{"formula": "ordered Si0.5Ge0.25Sn0.25", "sg": "P3m1, No. 156", "xc": "PET-OMat-S (machine-learned potential)", "enthalpy of formation [eV per atom]": 0.12}
{"formula": "ordered Bi2Se1.5Te1.5", "sg": "Cm, No. 8", "case": "neutral Te antisite on the Bi site (site 3 of 4), 30-atom supercell", "xc": "r2SCAN+D3(BJ)", "mean outward relaxation of the nearest neighbours around the defect [Å]": -0.006, "maximum host-atom displacement [Å]": 0.189}
{"formula": "Nb2GeS(010) surface", "sg": "Imm2, No. 44", "case": "5.2 Å thick film", "xc": "PET-OMat-S (machine-learned potential)", "surface energy [J/m2]": 1.78}
{"formula": "Bi2Br3I3", "sg": "Cm", "case": "sheet, 2 layers", "xc": "MACE-MPA-0+D3(BJ) (machine-learned potential)", "cleaving energy [J/m2]": 0.16}
{"formula": "zirconium chloronitride (ZrNCl)", "sg": "R-3m, No. 166", "case": "2D form, thickness 1 layer", "xc": "rev-vdW-DF2", "CBM depth below vacuum [eV]": 4.96}
{"formula": "cubic perovskite barium titanium oxide", "measured": "BaTiO3 (P4mm): longitudinal speed of sound = 5.65 km/s (density 5.5 g/cm3), transverse speed of sound = 3160 m/s (298 K, poled ceramic, constant D)", "xc": "rigid-ion Morse (force field)", "polycrystalline longitudinal elastic wave velocity vl [km/s]": 6.807, "vt (polycrystal) [km/s]": 3.812, "Debye temperature ΘD from the average sound velocity [K]": 539.7}
{"formula": "TaWS3Se", "sg": "P3m1, No. 156", "xc": "PBE+D3(BJ)", "density of states N(E) averaged over approximately EF ± 0.4 eV [states/eV per atom]": 0.344}
{"formula": "GeSiO4", "sg": "Pmn21", "case": "(100) surface, 4.2 Å film", "xc": "GGA-PBEsol", "CBM depth below vacuum [eV]": 6.92}
{"formula": "hafnium dioxide (HfO2)", "sg": "P4_2/nmc, No. 137", "case": "neutral Hf self-interstitial, 24-atom supercell", "xc": "r²SCAN", "maximum host-atom displacement [Å]": 0.282}
{"formula": "plumbous oxide (PbO)", "sg": "Pmn2_1, No. 31", "case": "2D form, 4-layer-thick film", "xc": "GGA-PBE", "ionisation energy [eV]": 4.51}
{"formula": "CdZnSn2O6", "sg": "R3, No. 146", "case": "neutral Cd-site vacancy, 40-atom supercell", "xc": "GGA-PBEsol", "mean outward relaxation of the nearest neighbours around the defect [Å]": 0.057, "maximum host-atom displacement [Å]": 0.205}
{"formula": "B2 muriate of potash(110) surface", "sg": "Pm-3m, No. 221", "case": "15.9 Å thick film", "measured": "KCl (Fm-3m): ionisation energy = 8.6 eV (slow-electron absorption)", "xc": "r²SCAN", "ionisation energy [eV]": 5.85}
{"formula": "Ni3AgAl6", "sg": "P-3m1, No. 164", "xc": "GGA-PBE", "enthalpy of formation [eV per atom]": -0.44}
{"formula": "Al8C3Si2Ge", "sg": "Cm, No. 8", "xc": "GGA-PBEsol", "remark": "doubtful: it includes the strain energy of another functional's geometry", "enthalpy of formation [eV per atom]": 0.17}
{"formula": "K2ZnS2O6", "sg": "R-3m, No. 166", "xc": "PW91", "enthalpy of formation [eV per atom]": -1.62}
{"formula": "CoAgGe2", "sg": "Pmc2_1, No. 26", "xc": "LDA (VWN)", "density of states N(E) averaged over approximately EF ± 0.4 eV [states/eV per atom]": 0.456}